DFT results

Crystal	Symmetry	Case	Functional	Remark	Result	lab value
InGa5As6	P31m	+3% uniaxial strain parallel to [11-20]	PBEsol	-	minimum optical phonon frequency ω_min at the Γ point (imaginary modes negative) 49.67 cm⁻¹	-
Ta2Co	I4/mcm	-	HSE06	-	V/N 15.2 Å^3/atom	volume = 15.49 Å³/atom (diffraction)
Mn2FeAl	F-43m	-	PBEsol	doubtful	N(E) within ~0.2 eV of E_F 1.169 states/eV per atom; mean Fermi velocity ⟨v_F⟩ 1.130 10⁵ m/s; spin polarization P close to the Fermi level 91.33 %; modulus of rigidity (Hill average) 81.20 GPa; polycrystalline Young's modulus (Hill) 211.0 GPa; C11 234.2 GPa	-
GeZr4S3Se7	P3m1	-	r²SCAN+D3(BJ)	without LO-TO splitting	maximum zone-center phonon frequency (no LO-TO splitting) 330 cm⁻¹	-
VCrNi8	P4/m	(001) plane strained biaxially by -2.4%	PBEsol	-	minimum optical phonon frequency ω_min at the Γ point (imaginary modes negative) 177.6 cm⁻¹	-
AuAgBr6	R-3	-	HSE06	-	calculated electronic band gap 1.00 eV	-
HfSnS3Te	P3m1	-	HSE06+D3(BJ)	-	N(E) within ~0.2 eV of E_F 0.164 states/eV per atom	-
WAu3	P4/nmm	-	PBEsol	-	V/N 16.8 Å^3/atom	-
Cd2GeSiN4	I-4	-	LDA	-	V/N 12.0 Å^3/atom	-
KCdSb	P63/mmc	-	HSE06	without LO-TO splitting	maximum zone-center phonon frequency (no LO-TO splitting) 168 cm⁻¹	-
YMnFeAl2C	Pmmm	-	LDA	-	net magnetization 0.08 μ_B/atom	-
CaIrGaAl	R3m	-	optB88-vdW	-	ΔH_f -0.67 eV atom⁻¹	-
Ba3Be3AsP2H3	R3	-	HSE06	-	calculated electronic band gap 2.10 eV	-
AgCaSbO4	I-4	-	r2SCAN	doubtful: two programs disagree under PBEsol	calculated electronic band gap 1.44 eV	-
Nb4C3N	Cmmm	-	HSE06	-	calculated electronic band gap 0.00 eV	-
OsOI2	Immm	-	r²SCAN+rVV10	doubtful: it includes the strain energy of another functional's geometry	ΔH_f -0.55 eV atom⁻¹	-
In4N2PAs	R3m	-	PBEsol+D3(BJ)	-	N(E) within ~0.2 eV of E_F 0.149 states/eV per atom	-
Nb2O2IBr3	P1	-	TM	-	calculated electronic band gap 0.87 eV	-
Sc4Au4SnGe3	P-43m	-	r2SCAN	-	average electron effective mass 0.61 mₑ	-
MgHg2ZnS4	P3m1	-	PBEsol	-	average electron effective mass 0.08 mₑ	-
HgInPTe	R3m	(10-10) plane strained biaxially by -1.5%	LDA	-	N(E) within ~0.2 eV of E_F 0.037 states/eV per atom; energy difference ΔE with respect to the unstrained lattice 3.965 meV per atom; mean biaxial stress (tension positive) -1.448 GPa	-
Pt2Zn5Au	I4/mmm	-	PET-OMAD-S (machine-learned potential)	-	ΔH_f -0.36 eV atom⁻¹	-
ZrTe	P-6m2	-	rev-vdW-DF2	-	V/N 23.9 Å^3/atom	volume = 23.63 Å³/atom (diffraction)
Sr2Ge4Sb3As	Cm	-	PBEsol	-	minimum optical phonon frequency ω_min at the Γ point (imaginary modes negative) 48.36 cm⁻¹	-